First-principles data

## triclinic Ga2MgSe3Te (P1), P1 site ordering, fraction of unlike pairs = 50%
SCAN0 results
calculated energy band gap: 3.5 eV

## trigonal VCaAsO6 (P312)
PBEsol results
calculated energy band gap: 1.5 eV

## rhombohedral In2Cu2Mg3 (R-3m)
HSE06 results
calculated energy band gap: 0.0 eV

## Ga2Te3 (P61)
PBEsol results
calculated energy band gap: 0.6 eV
expt.: Ga2Te3 (F-43m): band gap 1.1 eV (298 K)

## hexagonal GaIn2Mg3Ba3 (P-62m), +3% (11-20) biaxial strain
HSE06 results
calculated energy band gap: 0.0 eV

## tetragonal Ni5Fe2Cr (I4/mmm), ε_biax = -3% in the (001) plane, all other strains zero
PBEsol results
remark: doubtful
calculated energy band gap: 0.0 eV

## monoclinic SnZnMgO4 (Cm)
WC results
calculated energy band gap: 1.8 eV

## Al4SiC4 (P63mc), -1% uniaxial strain along [0001]
HSE06 results
calculated energy band gap: 2.0 eV
expt.: unstrained Al4SiC4 (hexagonal, P63mc): band gap 2.4 eV (single crystal, UV-Vis-NIR transmittance)

## bcc argon
r2SCAN+D3(BJ)-ATM results
calculated energy band gap: 9.6 eV
expt.: Ar (solid, Fm-3m): band gap 13.85 eV (exciton series limit, solidified gas, electron energy loss)

## pyrochlore V2Lu2O7, P = 2 GPa
vdW-DF2 results
calculated energy band gap: 0.0 eV

## CTe2 (Ibam), at 6 GPa
LDA results
calculated energy band gap: 0.0 eV

## tetragonal Bi5Co5V4 (I-4), fixed V4Co5Sb5 cell
LDA results
calculated energy band gap: 0.5 eV

## rhombohedral Hg2SnPb2Te5 (R3m)
HSE06 results
calculated energy band gap: 0.0 eV

## Fe2CoPd3 (P2/m)
HSE06 results
calculated energy band gap: 0.0 eV

## monoclinic ZnCu2SiS3Te (Cc)
GW (G₀W₀@PBEsol) results
calculated energy band gap: 0.8 eV

## Hf2FeCo3 (P63/mmc)
HSE06 results
calculated energy band gap: 0.0 eV

## iodide of Millon's base (Hg2NI), fixed Hg2NBr cell
HSE06 results
calculated energy band gap: 1.8 eV

## V2IrNi2Si4 (P3m1), +1% uniaxial strain along [0001]
PBEsol+DMFT results
calculated energy band gap: 0.0 eV

## monoclinic C4H12Al2B12Cl12 (P21/c)
HSE06+D3 results
calculated energy band gap: 4.5 eV

## tetragonal AgNa2PS4 (I-4), fixed Na2AgAsS4 cell
vdW-DF3-opt2 results
calculated energy band gap: 1.6 eV

## tetragonal AlIr5 (P4/mmm), fixed Au5Al cell
HSE06 results
remark: doubtful: it relaxed to a cell whose proportions differ from the given one's by over 8%
calculated energy band gap: 0.0 eV

## orthorhombic Mo6Ta5Nb (Immm), P = 6 GPa
HSE12s results
calculated energy band gap: 0.0 eV

## hexagonal CrMoW2N4 (P-62m)
HSE06 results
remark: doubtful
calculated energy band gap: 0.0 eV

## monoclinic MgCa3B16 (Pm)
rMS-RPBEl results
calculated energy band gap: 0.0 eV

## rhombohedral ZnRh3Ca2 (R-3m), uniaxial strain ∥ [0001]: +2%
WC results
calculated energy band gap: 0.0 eV

## hexagonal Lu2AsTe (P63/mmc)
HISS+SOC results
calculated energy band gap: 0.0 eV

## rhombohedral CaPS3 (R-3), uniaxial strain ∥ [1-100]: +4.5%
B1WC results
calculated energy band gap: 3.7 eV

## triclinic C3H6N8O6 (P-1), P = 2 GPa
HSE06+D3(BJ) results
calculated energy band gap: 3.1 eV

## triclinic Fr5BrClI3 (P1), P1 site ordering, fraction of unlike pairs = 40%
PBEsol results
calculated energy band gap: 3.5 eV

## orthorhombic GaAlTe3 (Pmm2)
LDA results
calculated energy band gap: 0.2 eV

## rhombohedral Sc2AsSb (R-3m)
mBEEF results
calculated energy band gap: 0.0 eV

## tetragonal AuPdTaMg (P4mm)
HSE06 results
calculated energy band gap: 0.0 eV